Simulation summary

Calculations on the (112̄0) face of Al₄N₂PAs [P3m1] (film 7.0 angstroms in thickness) with HSE06 yield an ionization potential of 5.5 eV. With LDA, we obtain for the (110) surface of Rb3TaSe2Po2 [Fmm2] (21.2 Å film) (remark: doubtful: the cell isn't fully relaxed) an ionization potential of 4.9 eV. With LDA, we obtain for an isolated sheet of W₂MoS₄Te₂ [Cm] (2-layer stack) (remark: doubtful) an ionization potential of 4.1 eV. With HSE06, we obtain for the (010) face of CdSbO₂Cl [P2₁/m] (film 8.0 angstroms in thickness) an ionization potential of 6.6 eV. With PBEsol, we obtain for the (11-20) surface of Ga3BN3P [P3m1] (4.8 Å film) an ionization potential of 5.4 eV. Calculations on the (112̄0) face of RbMgIrCl₆ [P312] (film 6.3 angstroms in thickness) with HSEsol+SOC yield an ionization potential of 7.2 eV. Calculations on the (010) face of Ag₂GeSSe₂ [Cmc2₁] (film 10.7 angstroms in thickness) with mTASK yield an ionization potential of 5.4 eV. Calculations on the (101̄0) face of zinc telluride [P6₃mc] (film 11.1 angstroms in thickness) with r²SCAN yield an ionization potential of 5.4 eV. As measured, ZnTe (cubic) has an ionisation energy of 5.76 eV (298 K, photoelectric threshold). With N12-SX, we obtain for a sheet of YHSe2 [P21/m] (2 layers) an ionization potential of 6.5 eV. With HSE12s, we obtain for the (100) face of NaCoNi₂O₆ [C2/m] (film 9.3 angstroms in thickness) an ionization potential of 8.4 eV. With PBEsol+D3(BJ), we obtain for the (101̄0) face of NaSrBi [P6̄2m] (film 14.4 angstroms in thickness) an ionization potential of 3.0 eV. Calculations on the (010) face of Ga₂AlPAs₂ [Imm2] (film 4.0 angstroms in thickness) with r²SCAN yield an ionization potential of 5.6 eV. With HISS, we obtain for the (010) face of FeSbSe [P2₁/c] (film 6.0 angstroms in thickness) an ionization potential of 5.1 eV. With r²SCAN, we obtain for the (001) face of LiUN₂ [I4₁/amd] (film 8.3 angstroms in thickness) an ionization potential of 2.3 eV. With PBEsol, we obtain for the (100) face of Pb₂SnS₃ [Immm] (film 4.1 angstroms in thickness) an ionization potential of 4.8 eV. Calculations on the (010) surface of MgZn4Se4Te [Imm2] (4.1 Å film) with HSE12 yield an ionization potential of 6.2 eV. Calculations on the (010) face of La₂STe₂ [Cmc2₁] (film 8.8 angstroms in thickness) with N12-SX yield an ionization potential of 4.2 eV. With EV93, we obtain for the (010) face of Ag₂SiTe₃ [P2₁/c] (film 10.9 angstroms in thickness) an ionization potential of 4.6 eV. Calculations on an isolated sheet of InSb₃S₆ [P2₁/m] (2-layer stack) with rVV10 (remark: doubtful: the cells may differ in a second way, such as a distortion that only some of them made, so their differences needn't come from the stated change) yield an ionization potential of 5.4 eV. Calculations on the (001) face of SrTcO₃ [C2/m] (film 8.2 angstroms in thickness) with r2SCAN+rVV10 yield an ionization potential of 3.9 eV. Calculations on a sheet of Nb2Mo2O11 [R-3m] (1 layer) with mTASK yield an ionization potential of 9.2 eV. Calculations on the (101) face of zinc aluminum selenide [I4̄2m] (film 14.6 angstroms in thickness) with HSE06 yield an ionization potential of 6.7 eV. With PBEsol+D3(BJ), we obtain for an isolated sheet of tin(IV) selenide [R3̄m] (1L) an ionization potential of 5.9 eV. With PBEsol, we obtain for the (010) surface of In3Al2N2P3 [Imm2] (3.8 Å film) an ionization potential of 4.7 eV. Calculations on the (112̄0) face of MgGeSb₂ [P3m1] (film 4.4 angstroms in thickness) with r²SCAN yield an ionization potential of 5.3 eV. With r²SCAN, we obtain for the (100) face of BaAl₂Te₄ [P4/nbm] (film 8.4 angstroms in thickness) an ionization potential of 5.8 eV. With LDA, we obtain for the (110) face of CsUAuSe₃ [Cmcm] (film 4.0 angstroms in thickness) an ionization potential of 3.7 eV. With PBEsol, we obtain for the (11-20) surface of InGaAl3Sb5 [R3m] (8.8 Å film) an ionization potential of 4.8 eV. With PBEsol, we obtain for the (112̄0) face of germanium monosulfide [R3m] (film 5.6 angstroms in thickness) an ionization potential of 4.7 eV. When GeS (orthorhombic layered, Pnma) is measured, the ionisation energy is 5.74 eV (XPS). Calculations on the point defect Te_Cl in a sheet of MnSn₂O₂Cl₂ (site fraction 1/10) with r²SCAN (remark: not the ground state) yield an ionization potential of 5.0 eV. With PBEsol, we obtain for the (110) face of Cu₂HgGeS₂Te₂ [Fmm2] (film 14.5 angstroms in thickness) (remark: doubtful: the cells may differ in a second way, such as a distortion that only some of them made, so their differences needn't come from the stated change) an ionization potential of 5.1 eV. With HSE06, we obtain for the (100) face of CsAlH₂ [Cmcm] (film 8.9 angstroms in thickness) an ionization potential of 2.5 eV.